Computed values

- AlAu2CaS4 [I-42m, tetragonal]: DFT (PBEsol) volume 19.9 Å³/atom
- As2MoTa [Imm2, orthorhombic], (100) in-plane biaxial strain of +2%: DFT-LDA volume 16.6 Å³/atom
- AlCu3 [P63/mmc, hexagonal]: EAM (force field) volume 13.2 Å³/atom
- Ni6Rh3Sc2Y [C2/m, monoclinic]: HSE12 (remark: doubtful: it relaxed to a cell whose proportions differ from the given one's by over 8%) volume 14.5 Å³/atom
- Bi2HgInP2 [Pm, monoclinic]: DFT (PBEsol) volume 24.6 Å³/atom
- Al3Cu2 [P-3m1, trigonal]: DFT (PBEsol) volume 14.5 Å³/atom
- CdPt3 [Pm-3m, cubic], (001) in-plane biaxial strain of -1.6%: DFT-LDA volume 15.2 Å³/atom
- CaNb2O6 [C2/m], +0.5% biaxial strain in the (001) plane: hybrid DFT (HSE06) volume 13.8 Å³/atom; vs experiment: unstrained CaNb2O6 (Pbcn): volume 12.41 Å³/atom (diffraction)
- CrPdNi4 [F-43m]: DFT (r2SCAN) (remark: not the ground state) volume 12.1 Å³/atom
- BiLiO6Ti2 [P4mm, tetragonal]: hybrid DFT (HSE06) volume 12.8 Å³/atom
- Co4Hf3Ga [Im-3m]: HSE12 volume 15.7 Å³/atom
- Pt3S2Se3Te [Cm, monoclinic], uniaxial strain ε = -2% along [010]: r²SCAN+D3(BJ) volume 21.2 Å³/atom
- FNSiSnSr6 [F-43m, cubic]: SevenNet-0+D3(BJ) (machine-learned potential) volume 27.2 Å³/atom
- ordered Cd0.8Hg0.2S0.2Se0.8 [R3m, rhombohedral], (0001) in-plane biaxial strain of +0.8%: hybrid DFT (HSE06) volume 28.6 Å³/atom
- Na3MoO3F3 [R3]: PET-OMat-S (machine-learned potential) volume 13.9 Å³/atom; vs experiment: volume 13.31 Å³/atom (diffraction)
- Ta4SnC2P [P-6m2]: LAK volume 15.0 Å³/atom
- ordered Cs0.75Rb0.25AsH [P1, triclinic]: DFT (r2SCAN) volume 28.9 Å³/atom
- Au3MgMo2 [P4/mmm, tetragonal]: DFT (r2SCAN) volume 16.4 Å³/atom
- ordered Al0.5Ga1.5SSe2 [Cm, monoclinic]: DFT (r2SCAN) volume 27.6 Å³/atom
- CrAl [Pm-3m]: rSCAN (remark: not the ground state) volume 13.9 Å³/atom
- CaLiAuAl [Cmc21]: DFT (r2SCAN) volume 21.2 Å³/atom
- rock-salt HfN [Fm-3m], -1.2% uniaxial strain along [111]: PBEsol+SOC volume 11.3 Å³/atom; vs experiment: unstrained HfN (Fm-3m): volume 11.53 Å³/atom (diffraction)
- AuSn [P-6m2, hexagonal]: DFT-LDA volume 22.9 Å³/atom; vs experiment: AuSn (P63/mmc): volume 22.35 Å³/atom (diffraction)
- ordered Zn0.25Hg0.75S0.25Se0.25Te0.5 [Cm, monoclinic]: DFT (PBEsol) volume 28.9 Å³/atom